| Formula | Space group | Case | Theory | Calculated band gap [eV] | experiment |
|---|---|---|---|---|---|
| orthorhombic tridymite (SiO₂) | C222₁, No. 20 | biaxially strained by +1.6% in the (010) plane | HSE | 7.31 | unstrained SiO2 (quartz, P3121): band gap 9.0 eV (approximate) |
| ScNbO₄ | I4₁/a, No. 88 | - | HSE | 5.05 | ScNbO4 (monoclinic wolframite-type, P2/c): band gap 4.8 eV (powder, UV-vis diffuse reflectance) |
| HfRuI₆ | P-31m, No. 162 | - | HSE | 2.18 | - |
| ZrPt₂Si₂ | I4/mmm, No. 139 | keeping the ZrNi₂Si₂ lattice | MS1 | 0.00 | - |
| FeCo2Sn | P4/mmm | - | rMS-RPBEl | 0.00 | - |
| SnGe₂Si₃N₈ | Cc, No. 9 | - | LAK | 3.64 | - |
| YPdAl₅ | P4/mmm, No. 123 | under uniaxial strain of +1% in the [100] direction, other dimensions fixed | HISS+SOC | 0.00 | - |
| CaScSb₂ | I4/mmm, No. 139 | biaxially strained by +2.4% in the (001) plane | DFT-LDA | 0.00 | - |
| B₂Al₂NP₃ | P3m1, No. 156 | +0.5% [11-20] uniaxial strain | r2SCAN-L | 0.00 | - |
| C6H8Al2O4 | P-1 | +2% uniaxial strain along [001] | GW (G0W0@HSE06) | 5.20 | - |
| Ba3PbO5 | P-43m | - | GW (G0W0@HSE06) | 2.37 | - |
| La2YCu3O6 | C2/m | -1.5% biaxial strain in the (001) plane | HSE | 3.90 | - |
| Cs₂SnF₄I₂ | I4/mmm, No. 139 | - | HSEsol | 3.87 | - |
| PbHgSe₂ | C2/m, No. 12 | - | HSE | 0.00 | - |
| Ga4TeSe3 | Cm | - | B1WC | 1.65 | - |
| Cu2SiTe3 | Cc | - | HSE | 0.88 | - |
| CrS | P6₃/mmc, No. 194 | - | BEEF-vdW | 0.00 | - |
| C₁₀H₂F₄O₂Te | P-1, No. 2 | - | HSE06+D3 | 3.66 | - |
| LuSe5 | Cmcm | -3% biaxial strain in the (010) plane | optB88-vdW | 0.00 | - |
| C₄HClN₂S₂ | P2₁/c, No. 14 | under 1 GPa pressure | HSE06+D3(BJ) | 2.31 | - |
| NiGe₂P₃ | Cm, No. 8 | keeping the NiSi₂P₃ lattice | GGA-PBEsol | 0.00 | - |
| Sc₄HfNi₅ | P4/mmm, No. 123 | - | r²SCAN | 0.00 | - |
| Co₃Ni₂AgSb₆ | R-3, No. 148 | - | r2SCAN+rVV10 | 0.00 | - |
| C₅H₆N₂O₅ | P-1, No. 2 | under 4 GPa pressure | HSE06+D3 | 3.50 | - |